Task: estimate the LDA result for WS2 (P63/mmc) (-2% biaxial strain in the (0001) plane) (remark: without LO-TO splitting).
Answer: highest phonon wavenumber at q = 0 (without LO–TO splitting) 451 cm-1
Measurements on unstrained WS2 (P63/mmc) find a highest zone-centre phonon of 438.3 cm⁻¹ (powder, 300 K, infrared reflectance).

Q: What does rSCAN give for tetragonal FeTe (P4/nmm) (remark: doubtful: it includes the strain energy of another functional's geometry)?
A: The E_form is -0.03 eV atom⁻¹.